Simulation summary

Crystal & Space group & System & Functional & Remark & V/N [Å³/atom] & experiment \\
\hline
CsCl-type LiF & - & at 6 GPa & PBEsol & - & 7.5 & LiF (Fm-3m) at ambient pressure: volume = 8.17 Å³/atom (diffraction) \\
rock-salt SiC & Fm-3m & - & PBE & - & 8.3 & SiC (R3m): volume = 10.36 Å³/atom (diffraction) \\
epsilon-LiV$_{2}$O$_{5}$ & - & - & MACE-MPA-0 (machine-learned potential) & - & 12.6 & LiV2O5 (Cmcm): volume = 12.53 Å³/atom (diffraction) \\
rhombohedral CsGeBr$_{3}$ & - & - & PBEsol+D3(BJ) & doubtful: this method may have relaxed the cell to another structure than the given one & 31.3 & - \\